ordered AlAs₀.₃₇₅Sb₀.₆₂₅ in R3m, 4 GPa by PET-MAD-S 1.6 (machine-learned potential) → volume 25.3 Å³ per atom
Mn5Ga2Al in I4/mmm by r2SCAN meta-GGA (remark: not the ground state; doubtful: it relaxed to a cell whose proportions differ from the given one's by over 8%) → volume 13.9 Å³ per atom
Ba1 O8 P2 S1 in C2/m by HSE06 hybrid DFT → volume 13.2 Å³ per atom
Fe4 Ga1 Ti3 in P4/mmm, under biaxial strain of +1.5% in the (001) plane by TM → volume 12.6 Å³ per atom
ordered Cd₀.₅Zn₂.₅Ga₂ in R3̄m by SevenNet-l3i5 (machine-learned potential) → volume 17.7 Å³ per atom
Ti2Co4CuRh in P4/mmm, at 10 GPa by r2SCAN meta-GGA (remark: doubtful) → volume 11.6 Å³ per atom
Ag1 Zn5 in P4/mmm by DFT (PBEsol) → volume 14.5 Å³ per atom
F1 La1 Se1 in P6₃/mmc, under biaxial strain of -1% in the (0001) plane by DFT (PBEsol) → volume 20.2 Å³ per atom
Pt1 Te2 in P6₃/mmc by r2SCAN+D3(BJ) → volume 25.7 Å³ per atom; vs experiment: Pt1 Te2 (P-3m1): volume 24.43 Å³/atom (diffraction)
C1 Nb2 in Pnnm by PET-OMat-S (machine-learned potential) → volume 14.2 Å³ per atom
Al4 As1 N2 Sb1 in P3m1, 10 GPa by r2SCAN meta-GGA → volume 14.5 Å³ per atom
Hf1 Mo1 Pd1 Ti1 in P4mm, under biaxial strain of +2.4% in the (001) plane by r2SCAN meta-GGA → volume 17.4 Å³ per atom
2H-Si by PET-OMat-S (machine-learned potential) → volume 20.4 Å³ per atom; vs experiment: Si (Fd-3m): volume 20.02 Å³/atom (298 K, diffraction)
K1 Sc1 Se1 Te1 in R3m by r2SCAN meta-GGA → volume 29.3 Å³ per atom
W2Mo5 in I4/mmm by r2SCAN+SOC → volume 15.7 Å³ per atom
Ta4Ru2NiAl9 in P4mm, -4.5% biaxial strain in the (001) plane by DFT (PBEsol) → volume 14.5 Å³ per atom
ordered Mg₀.₂₅Cd₀.₇₅Se₀.₇₅Te₀.₂₅ in P3m1 by DFT (PBEsol) → volume 29.2 Å³ per atom
ordered Cd₀.₄Mg₀.₆S₀.₆Se₀.₄ in Imm2 by r2SCAN meta-GGA → volume 25.0 Å³ per atom
C₆H₂B₂Cl₂O₄ in P1̄, 2 GPa by HSE06+D3 → volume 11.7 Å³ per atom; vs experiment: C6H2B2Cl2O4 (P-1) at ambient pressure: volume 13.04 Å³/atom (100 K, diffraction)
Hg2 S2 Sn1 Te1 in I4/mmm, 4.5 GPa by DFT (PBEsol) → volume 22.5 Å³ per atom
Bi1 In1 Te3 in R3m by HSE06+D3 → volume 32.9 Å³ per atom
CrNi2Al in Fm-3m by r2SCAN meta-GGA → volume 12.0 Å³ per atom
Ag1 Cu1 in P2₁/m by DFT (PBEsol) → volume 14.1 Å³ per atom
rock-salt HgS in Fm3̄m by rev-vdW-DF2 → volume 21.1 Å³ per atom; vs experiment: HgS (F-43m): volume 25.05 Å³/atom (diffraction)
Al1 Cd3 In2 in Cmmm by PET-MAD-S 1.6 (machine-learned potential) → volume 23.0 Å³ per atom
Cu8 Sc1 Si8 U3 in I4mm, under biaxial strain of +3% in the (001) plane by DFT (PBEsol) → volume 15.3 Å³ per atom
MoTiSe4 in C2/m by r2SCAN+rVV10 → volume 21.1 Å³ per atom
Ga3AlP2SbAs in P1 by HSE06 hybrid DFT → volume 22.9 Å³ per atom
Cu1 Pd2 Sn1 in P4/mmm by rev-vdW-DF2 → volume 16.0 Å³ per atom
LiRhS2 in R-3m by DFT (PBEsol) → volume 15.4 Å³ per atom
Dy1 Nb1 O4 in C2/c by PET-OMat-S (machine-learned potential) → volume 12.7 Å³ per atom
ordered Mg₀.₅Cd₀.₅Se in I4̄2d by HSE06 hybrid DFT → volume 27.6 Å³ per atom